{"compound": "Sc2CoNiGa2", "space_group": "Pmc2_1", "method": "DFT-PBE", "energy of formation [eV/atom]": -0.59}
{"compound": "GeO2", "space_group": "Pnma", "method": "r2SCAN+rVV10", "volume [Å³/atom]": 10.0, "experimental value": "GeO2 (P42/mnm): volume 9.22 Å³/atom (diffraction)"}
{"compound": "NaRh6AlSi3", "space_group": "P-6m2", "method": "DFT-r2SCAN", "energy of formation [eV/atom]": -0.71}
{"compound": "TiNb", "space_group": "Fd-3m", "system": "spin polarisation off", "method": "DFT-PBE", "energy of formation [eV/atom]": 0.04}